Calculated properties

According to LDA, TaWS2Se2 [P-6m2] (remark: doubtful: it includes the strain energy of another functional's geometry) has a formation energy of -0.88 eV/atom.
At the SCAN level, WMo2Pt6 [C2/m] (-1.6% uniaxial strain along [001]) shows a density of states within about 0.2 eV of the Fermi level of 0.520 states/eV per atom.
According to LDA, BaSrHf2O6 [P4/mmm] (+2.25% shear strain between [001] and [110]) (remark: doubtful: the result may have an error that comes from the set-up or the analysis) has a mean electron effective mass of 0.45 m_e.
According to PBEsol, cubic Li3Sb has a bulk modulus of 34 GPa.
According to PBEsol, MnCuTe2 [P4/mmm] has a formation energy of 0.04 eV/atom.
At the PBEsol level, antifluorite Na2Se [Fm-3m] (+2% uniaxial strain along [001], other dimensions held) shows an energy relative to the unstrained cell of 1.341 meV/atom and a uniaxial stress, positive in tension of 0.901 GPa.
At the PET-OMat-S+D3(BJ) (machine-learned potential) level, CdHgTe2 [P3m1] shows a shear modulus (Hill average) of 12.54 GPa, a Young's modulus (Hill average) of 34.09 GPa, an elastic constant C11 of 58.18 GPa, an elastic constant C12 of 35.71 GPa, an elastic constant C13 of 26.54 GPa and an elastic constant C33 of 69.87 GPa.
At the r2SCAN level, KMnSO4 [Pnma] shows a net magnetic moment of 0.00 μB/atom.
According to PBEsol, defect chalcopyrite ZnIn2Se4 (+2% biaxial strain in the (001) plane) has a volume of 27.5 Å³/atom. Measurements on unstrained ZnIn2Se4 (I-4) find a volume of 26.60 Å³/atom (diffraction).
According to LDA, MnPt2Pd9 [P-3m1] (on the lattice of MnPt2Ni9) (remark: doubtful) has a density of states within about 0.4 eV of the Fermi level of 1.057 states/eV per atom and a spin polarisation near the Fermi level of 11.05 %.
At the PBE level, PtBi2 [P-3m1] (started as P-3m1) shows a volume of 28.0 Å³/atom. Experiment gives PtBi2 (Pa-3) a volume of 25.08 Å³/atom (diffraction).
At the SevenNet-l3i5 (machine-learned potential) level, ScSn2TaO6 [Pmm2] (remark: without LO-TO splitting) shows a highest zone-center phonon frequency of 706 cm-1.
At the PBE+D3(BJ) level, gamma-GaSe [R3m] (+1.5% biaxial strain in the (0001) plane, other dimensions held) shows a computed band gap of 0.51 eV. As measured, unstrained GaSe (R3m) has a band gap of 2.01 eV (295 K, photoluminescence peak).
At the MACE-MPA-0 (machine-learned potential) level, Co2Fe3 [R-3m] shows a formation energy of 0.07 eV/atom.
According to r²SCAN+rVV10, WTi4C5 [R-3m] (+3% biaxial strain in the (10-10) plane) has a density of states within about 0.2 eV of the Fermi level of 0.214 states/eV per atom, an energy relative to the unstrained cell of 33.93 meV/atom and a mean in-plane stress, positive in tension of 17.20 GPa.
According to HSE06@PBE, ordered AlTa0.5Nb0.5O4 [Cm] (-1% biaxial strain in the (001) plane) has a computed band gap of 5.19 eV.
At the optB88-vdW level, tetragonal BaTiO3 (at 8 GPa) shows a volume of 12.6 Å³/atom. Measurements on BaTiO3 (P4mm) at ambient pressure find a volume of 12.85 Å³/atom (diffraction).
At the SevenNet-0 (machine-learned potential) level, ThPt3 [Pm-3m] shows a volume of 19.1 Å³/atom.
According to PET-MAD-S 1.6 (machine-learned potential), rutile TiO2 [P4_2/mnm] (-1.5% biaxial strain in the (100) plane) (remark: without LO-TO splitting) has a highest zone-center phonon frequency of 792 cm-1. As measured, unstrained TiO2 (rutile, P42/mnm) has a highest zone-centre phonon of 826 cm⁻¹ (B2g, highest Raman-active mode).
At the PBE level, TaW4C5 [P-6m2] (remark: doubtful: it includes the strain energy of another functional's geometry) shows a formation energy of -0.22 eV/atom.
According to optB86b-vdW, CoMn3B2 [Fmm2] has a net magnetic moment of 0.44 μB/atom.
According to PBEsol, PdMn [P4/mmm] has a density of states within about 0.4 eV of the Fermi level of 0.531 states/eV per atom, a highest zone-centre vibration of the computed cell of 223.9 cm⁻¹ and a largest spin moment on one atom of 3.637 μB. In the lab, PdMn (CuAuI type, P4/mmm) shows an ordered moment of 4.4 μB (for Mn, 298 K, neutron diffraction).
At the PET-OMat-S+D3(BJ) (machine-learned potential) level, ordered In0.75Ga0.25Se0.75S0.25 [P3m1] shows a formation energy of -0.52 eV/atom.
At the PBE level, B2 TiRu [Pm-3m] (-0.8% biaxial strain in the (001) plane) shows a volume of 14.4 Å³/atom. In experiments on unstrained TiRu (Pm-3m), the volume is 14.42 Å³/atom (diffraction).
At the PBE level, Zr3Ru2FeAs3 [Ima2] shows a formation energy of -0.82 eV/atom.
At the PBE level, SnSc2Te4 [I-4m2] (at 4 GPa) shows a volume of 29.1 Å³/atom.
At the r2SCAN level, a two-dimensional (2D) nanosheet of WSeTe shows a computed smallest direct gap of 1.300 eV.
At the r²SCAN+rVV10 level, Te-I (+3.6% uniaxial strain along [0001]) shows an energy relative to the unstrained cell of 6.650 meV/atom and a uniaxial stress, positive in tension of 1.832 GPa.
According to PET-MAD-S 1.6 (machine-learned potential), GeSiC2 [P63mc] has a shear modulus (Hill average) of 165.4 GPa, a Young's modulus (Hill average) of 387.8 GPa, an elastic constant C11 of 439.2 GPa, an elastic constant C12 of 105.5 GPa, an elastic constant C13 of 50.98 GPa and an elastic constant C33 of 481.2 GPa.
At the PBE+D3(BJ) level, rock-salt HgTe (remark: doubtful: it includes the strain energy of another functional's geometry) shows a formation energy of -0.07 eV/atom. Experiment gives HgTe (cubic, F-43m) a formation enthalpy of -32.2 kJ/mol (298 K).
According to r2SCAN, ordered Ge0.125Si0.875C [Pm] has a density of 3.603 g/cm³, a mean distance to the nearest neighbour of 1.887 Å, a lattice constant a of 5.361 Å, a lattice constant b of 3.096 Å, a lattice constant c of 10.14 Å and a β of the conventional cell of 90.01 °.
According to SCAN, In5AlP4As2 [P3m1] has a mean electron effective mass of 0.07 m_e.